With PBEsol, we obtain for Pb3Sn2Se5 in C2/m an atomic volume of 27 Å³/atom.
With PBE, we obtain for TiWC in P3m1 a N(E) within ~0.2 eV of E<sub>F</sub> of 0.327 states/eV per atom and an average Fermi velocity of 2.186 10⁵ m/s.
Calculations on rubidium silicofluoride in Fm-3m (same cell size and shape as K<sub>2</sub>SiF<sub>6</sub>) with PBEsol+D3 yield a theoretical minimum vertical band gap of 8.082 eV.
With PBEsol, we obtain for B2 CuPd in Pm-3m (remark: doubtful) a N(E) within ~0.2 eV of E<sub>F</sub> of 0.713 states/eV per atom.
Calculations on CuZn<sub>2</sub>GaS<sub>4</sub> in I-42m (uniaxially strained by +2% along [001]) with r2SCAN yield a lowest zone-center optical phonon frequency (negative if imaginary) of 88.09 1/cm, a relative permittivity ε<sub>r</sub> (electronic contribution, averaged over directions) of 6.315 and a direction-averaged n(0) of 2.513.
Calculations on ScRuB in P-62m with PBEsol yield a formation energy of -0.5 eV atom⁻¹.
With PBEsol, we obtain for GeSn7 in P-43m (+0.8% uniaxial strain along [110]) a N(E) within ~0.2 eV of E<sub>F</sub> of 0.078 states/eV per atom, a strain energy per atom of 0.306 meV atom⁻¹ and an applied uniaxial stress (σ > 0 for tension) of 0.466 GPa.
With HSE06, we obtain for disodium telluride in Fm-3m a theoretical minimum vertical band gap of 2.800 eV.
With PBE, we obtain for NaMgGa<sub>2</sub>Ge<sub>2</sub> in P3m1 a N(E) within ~0.2 eV of E<sub>F</sub> of 0.277 states/eV per atom.
With PBEsol, we obtain for LiAgF2 in R-3m (-3% uniaxial strain along [1-100], other dimensions held) a theoretical band-gap energy of 1.7 eV.
Calculations on PbCdSnTe<sub>3</sub> in Cm (uniaxially strained by +3% along [100]) with PET-OMat-S (machine-learned potential) yield an atomic volume of 33 Å³/atom.
Calculations on Ni<sub>4</sub>InGa in P-6m2 with MACE-MPA-0 (machine-learned potential) yield an arithmetic mean of the Voigt and Reuss shear moduli of 36.64 GPa, a VRH-averaged elastic modulus E of 101.5 GPa, a C<sub>11</sub> of 234.6 GPa, a C<sub>12</sub> of 162.3 GPa, a C<sub>13</sub> of 66.72 GPa and a C<sub>33</sub> of 273.3 GPa.
With TASK, we obtain for MnZn<sub>3</sub>SeTe<sub>3</sub> in Amm2 (at 4 GPa) a largest single-site spin moment (m<sub>max</sub>) of 4.393 Bohr magnetons.
With GLLB-SC, we obtain for ScAl<sub>2</sub>N<sub>3</sub> in Cm (uniaxially strained by +1.2% along [100]) a theoretical band-gap energy of 5.9 eV.
Calculations on TaPtAl2 in I4/mmm with PBE yield a ρ of 11.20 g cm⁻³, an avg. NN distance r<sub>NN</sub> of 2.815 Å, an a of 4.023 Å, a lattice constant c of 7.877 Å and an average of the 12 shortest interatomic distances from the Pt site of 2.825 Å.
With PET-OMat-S (machine-learned potential), we obtain for L12 ZrIr3 in Pm-3m an arithmetic mean of the Voigt and Reuss shear moduli of 154.4 GPa, a VRH-averaged elastic modulus E of 386.9 GPa, a C<sub>11</sub> of 400.6 GPa, a C<sub>12</sub> of 191.0 GPa, a C<sub>44</sub> of 200.1 GPa and an isotropic Poisson ratio (VRH) of 0.253.
With MACE-MPA-0 (machine-learned potential), we obtain for BaPbHf<sub>2</sub>O<sub>6</sub> in P4/mmm an arithmetic mean of the Voigt and Reuss shear moduli of 90.05 GPa, a VRH-averaged elastic modulus E of 229.2 GPa, a C<sub>11</sub> of 308.9 GPa, a C<sub>12</sub> of 101.7 GPa, a C<sub>13</sub> of 96.03 GPa and a C<sub>33</sub> of 309.0 GPa.
Calculations on copper with PBE yield a N(E) within ~0.2 eV of E<sub>F</sub> of 0.301 states/eV per atom, an average Fermi velocity of 11.08 10⁵ m/s, an arithmetic mean of the Voigt and Reuss shear moduli of 47.97 GPa, a VRH-averaged elastic modulus E of 128.6 GPa, a C<sub>11</sub> of 167.8 GPa and a C<sub>12</sub> of 118.1 GPa. Experiment gives it a shear modulus of 46 GPa (99.90% pure), a Young's modulus of 124 GPa (fcc), a C11 of 168.3 GPa (fcc) and a C12 of 121.4 GPa (single crystal, 300 K).
With PBEsol, we obtain for a sheet of WMoS4 (+1.5% uniaxial strain along a shortest lattice vector) a m<sub>e</sub>* of 0.39 mₑ.
Calculations on orthorhombic plumbous chloride with HSE06 yield a theoretical minimum vertical band gap of 5.006 eV. Experimentally, it has a band gap of 4.86 eV (orthorhombic, 5 K, from n=1 and n=2 excitons, assumed hydrogenic, exciton series).
With LAK, we obtain for W<sub>3</sub>MoO<sub>12</sub> in P4 (remark: doubtful: it includes the strain energy of another functional's geometry) a formation energy of -2.3 eV atom⁻¹.
With PET-MAD-S 1.6 (machine-learned potential), we obtain for gray tin (elemental tin) (+3% uniaxial deformation along [111], cell otherwise fixed) a strain energy per atom of 6.929 meV atom⁻¹ and an applied uniaxial stress (σ > 0 for tension) of 2.026 GPa.
With PBE, we obtain for Ga3AlN4 in P3m1 a theoretical minimum vertical band gap of 2.143 eV. Measurements on Ga3AlN4 (alloy, P63mc) find a band gap of 3.95 eV (film, 106 nm, 300 K, spectroscopic ellipsometry).
With PBE, we obtain for TaNbP<sub>2</sub> in Imm2 (under biaxial strain of +1.2% in the (010) plane) a lowest zone-center optical phonon frequency (negative if imaginary) of 154.2 1/cm.